Calculated properties

We ran PBE on Zr3NbTi4Si8 [Pmm2] (+0.8% biaxial strain in the (010) plane) and found that its DOS near E_F (about ±0.4 eV) is 0.591 states/eV per atom, its strain energy is 0.685 meV/atom and its average in-plane stress (tensile positive) is 1.095 GPa.

We ran r2SCAN on Cd2TeSe [Cm] (+3% uniaxial strain along [010]) and found that its volume is 32.2 Å3/atom.

When a sheet of scandium trichloride (on the lattice of FeCl3) is calculated with LDA+U, the valence band maximum below the vacuum level is 7.88 eV.

When hexagonal titanium diboride (-3% biaxial strain in the (11-20) plane) is calculated with RPBE, the DOS near E_F (about ±0.2 eV) is 0.119 states/eV per atom, the strain energy is 32.15 meV/atom and the average in-plane stress (tensile positive) is -20.84 GPa.

When trigonal HfWS3Se [P3m1, no. 156] is calculated with LDA (remark: doubtful: it includes the strain energy of another functional's geometry), the heat of formation is -1.23 eV per atom.

When phenacite-type trigermanium tetranitride is calculated with HSE06+D3(BJ), the calculated E_g^dir is 3.515 eV.

When Pb2HgTe3 [Immm] is calculated with PBE (remark: doubtful), the DOS near E_F (about ±0.2 eV) is 0.235 states/eV per atom.

When orthorhombic Hf3Zr4Sn [Pmm2, no. 25] is calculated with MACE-MPA-0 (machine-learned potential) (remark: without LO-TO splitting), the maximum zone-center phonon frequency (no LO-TO splitting) is 123 cm⁻¹.

When tetragonal ordered Hf0.25Zr0.75O2 [P-42m, no. 111] (-3% biaxial strain in the (110) plane) is calculated with PBEsol, the volume is 10.7 Å3/atom.

We ran rev-vdW-DF2 on hexagonal TePF [P-6m2, no. 187] and found that its DOS near E_F (about ±0.2 eV) is 0.417 states/eV per atom.

In experiments on MoSSe (P3m1), the optical gap is 1.68 eV (film, 1 layer, photoluminescence). We ran GFN1-xTB (tight binding) on trigonal MoSSe [P-3m1, no. 164] (remark: doubtful: it relaxed to a cell whose proportions differ from the given one's by over 8%) and found that its calculated VBM–CBM gap is 0.98 eV.

We ran rev-vdW-DF2 on MgSiO3 [R3m] and found that its electron effective mass m* is 0.29 m0.

When TiCo2Hg [Fm-3m] is calculated with PBEsol, the volume is 13.4 Å3/atom.

When orthorhombic Pb2TiSnO6 [Pmm2, no. 25] is calculated with PW91, the calculated E_g^dir is 2.008 eV.

We ran HSE06 on a sheet of ZrNBr (-1% biaxial strain in its plane) and found that its calculated VBM–CBM gap is 2.67 eV.

We ran PBE on orthorhombic Hg2CdSTe2 [Imm2, no. 44] (remark: without LO-TO splitting) and found that its maximum zone-center phonon frequency (no LO-TO splitting) is 223 cm⁻¹.

We ran PBEsol on trigonal ordered Cd0.25Mg0.75S0.625Se0.375 [P3m1, no. 156] and found that its volume is 24.4 Å3/atom.

We ran SevenNet-l3i5 (machine-learned potential) on hexagonal ZnIn2HfO6 [P-6m2, no. 187] (remark: without LO-TO splitting) and found that its maximum zone-center phonon frequency (no LO-TO splitting) is 684 cm⁻¹.

We ran PBE on orthorhombic ordered Ga2S1.5Te1.5 [Immm, no. 71] and found that its DOS near E_F (about ±0.2 eV) is 0.458 states/eV per atom.

In the lab, unstrained SiC (3C, F-43m) shows a smallest direct gap of 6.0 eV (298 K). When 19H-carborundum (+4.5% uniaxial strain along [0001]) is calculated with PBE, the calculated E_g^dir is 3.009 eV.

We ran PBE0@PBE on monoclinic ordered W0.25Mo0.75S0.75Te1.25 [Pm, no. 6] (at 2 GPa) and found that its calculated E_g^dir is 2.103 eV.

We ran PET-MAD-S 1.6 (machine-learned potential) on monoclinic WMo5N6 [C2/m, no. 12] and found that its bulk modulus B_0 is 298 GPa.

When Ca2AgGe [P4/mmm] is calculated with PBE+D3, the calculated VBM–CBM gap is 0.00 eV.

When InB5P6 [Amm2] is calculated with rev-vdW-DF2, the calculated density is 2.823 g/cc, the mean NN distance is 1.904 angstrom, the unit-cell parameter a is 7.013 angstrom, the cell parameter along the b axis is 3.308 angstrom, the c-axis lattice parameter is 17.99 angstrom and the mean bond length between the In site and its 3 nearest neighbours is 2.287 angstrom.